Simulation summary

With r2SCAN, we obtain for orthorhombic ZrNbAl6 in Cmmm an average DOS within approximately ±0.2 eV of the Fermi level of 0.252 states/eV per atom. With HSE06, we obtain for rhombohedral Au2GeSb in R3m an average DOS within approximately ±0.2 eV of the Fermi level of 0.402 states/eV per atom and an avg. Fermi velocity vF of 9.763 10⁵ m/s. With MACE-MPA-0 (machine-learned potential), we obtain for orthorhombic MgTa2O6 in Imm2 a formation energy from the elements of -2.98 eV atom⁻¹. With PBEsol, we obtain for rhombohedral Zn4S3Te in R3m (uniaxially strained by -4.5% along [0001]) an atomic volume of 20.8 Å^3/atom. Calculations on orthorhombic VRu2 in Immm (+0.8% biaxial strain parallel to (100)) with r2SCAN yield a unit-cell edge length a of 2.691 angstrom, a b-axis lattice constant of 3.705 angstrom, a c-axis length of 8.193 angstrom, a density ρ of 10.29 g/cm^3, a nearest-neighbor distance averaged over all atoms of 2.655 angstrom and a minimum first-shell coordination distance d_min of Ru of 2.655 angstrom. With PBEsol, we obtain for monoclinic NaNb3O8 in C2/c (remark: without LO-TO splitting) an ω_max(Γ) of 883 cm^-1. Calculations on tetragonal HfSiSe in P4/nmm with PET-OMAD-S (machine-learned potential) yield a C44 of 85.72 GPa, a Poisson's ratio νH in the Hill approximation of 0.232, a speed of sound (longitudinal, polycrystalline) of 4.894 km s⁻¹, an aggregate shear-wave velocity VS of 2.890 km s⁻¹ and a Debye temperature from elastic constants of 366.4 K. With PET-MAD-S 1.6 (machine-learned potential), we obtain for Sc5Au in C2/m a bulk modulus K of 62 GPa. Calculations on ZrZnSn2 in P4/mmm (on the lattice of ZrZnAl2) with r2SCAN yield an average DOS within approximately ±0.2 eV of the Fermi level of 0.417 states/eV per atom and an avg. Fermi velocity vF of 7.538 10⁵ m/s. With MACE-MPA-0 (machine-learned potential), we obtain for cubic MoSi in P2_13 (remark: without LO-TO splitting) an ω_max(Γ) of 395 cm^-1. With HSE06, we obtain for YPb2SbO6 in C2/m (+3% shear strain between [001] and [010]) a frequency of the lowest Γ-point optical mode (negative values denote imaginary frequencies) of -56.40 cm^-1. Calculations on orthorhombic Ba2SrO3 in Immm (uniaxially strained by +3% along [010]) with HSE06 yield a calculated lowest direct bandgap of 3.798 eV. Calculations on PoTe3Cl4 in Cm with optPBE-vdW yield a G_VRH of 8.51 GPa, an E_VRH of 20.78 GPa, a highest zone-center phonon frequency of the computed cell of 284.9 cm^-1, a ΔE_mix vs. C2/m PoCl and C2/m TeCl of -0.558 meV/atom and a Poisson's ratio νH in the Hill approximation of 0.220. Calculations on Ag3NbSe3Te in R3m with r2SCAN yield a formation energy from the elements of -0.46 eV atom⁻¹. With SG4, we obtain for Cs2K2OAt2 in I4/mmm an atomic volume of 41.9 Å^3/atom. Calculations on monoclinic Hg3PClI2 in Pm with PBEsol yield a formation energy from the elements of -0.35 eV atom⁻¹. Calculations on trigonal Al3N2Sb in P3m1 with HSE06 yield a frequency of the lowest Γ-point optical mode (negative values denote imaginary frequencies) of 39.39 cm^-1. Calculations on monoclinic Th3Te3H3IBr2 in Cm (at the lattice parameters of Th3Se3H3IBr2) with rVV10 yield a calculated lowest direct bandgap of 1.897 eV. With r2SCAN, we obtain for hexagonal Zr2N2Te in P6_3/mmc (+1% biaxial strain parallel to (0001)) (remark: without LO-TO splitting) an ω_max(Γ) of 614 cm^-1. With r2SCAN+D3(BJ), we obtain for ZrPtS2Se2 in P3m1 (remark: without LO-TO splitting) an ω_max(Γ) of 332 cm^-1. Calculations on tetragonal RuPt in P4/mmm with r2SCAN yield an atomic volume of 14.3 Å^3/atom. Calculations on cubic PdZnAs in F-43m with r2SCAN yield a unit-cell edge length a of 5.933 angstrom, a density ρ of 7.846 g/cm^3, a nearest-neighbor distance averaged over all atoms of 2.569 angstrom and a mean Pd–neighbor distance (8 nearest neighbors) of 2.569 angstrom. Calculations on monoclinic Si3C2 in Cm (+0.8% biaxial strain parallel to (001)) with PET-OMAD-S (machine-learned potential) yield a frequency of the lowest Γ-point optical mode (negative values denote imaginary frequencies) of 155.6 cm^-1. Calculations on NaCrTiS4 in Cm (at 2.5 GPa) with PBEsol (remark: without LO-TO splitting) yield an ω_max(Γ) of 412 cm^-1. Calculations on tetragonal Pt2AgCu3 in P4/mmm with MACE-MPA-0 (machine-learned potential) (remark: without LO-TO splitting) yield an ω_max(Γ) of 200 cm^-1. With SevenNet-l3i5 (machine-learned potential), we obtain for hexagonal Zn4Pd2GaAl in P-6m2 (remark: without LO-TO splitting) an ω_max(Γ) of 322 cm^-1. Calculations on tetragonal Na2Bi2O2SSe in P4mm with PBEsol yield a calculated bandgap of 0.91 eV. In experiments on HfO2 (P21/c), the volume is 11.53 Å³/atom (diffraction). Calculations on HfO2 in P42/nmc with r2SCAN yield an atomic volume of 10.9 Å^3/atom. Calculations on hexagonal La3CuSnSe7 in P6_3 with RS-DDH yield a calculated lowest direct bandgap of 2.226 eV. With LDA, we obtain for cubic BaSrSn in F-43m a bulk modulus K of 26 GPa. With AM05, we obtain for tetragonal Ni8Sn in I4/mmm (remark: doubtful: it includes the strain energy of another functional's geometry) a formation energy from the elements of -0.07 eV atom⁻¹. With PBEsol, we obtain for trigonal Zn6SSe4Te in P3m1 an atomic volume of 22.7 Å^3/atom.